With DFT-PBEsol, we obtain for Na2Ti2Sb2O (space group I4/mmm) a lattice parameter a of 4.088 Å and a lattice parameter c of 16.700 Å. Experimentally, it has a = 4.144, c = 16.561 Å (anti-K2NiF4 type).

Calculations on orthorhombic perovskite sodium magnesium trifluoride with r²SCAN+rVV10 yield a lattice parameter a of 5.465 Å, a b lattice parameter of 7.589 Å and a lattice parameter c of 5.293 Å. When it is measured, a = 5.484, b = 7.654, c = 5.325 Å (293 K, diffraction, on the paper's own axes).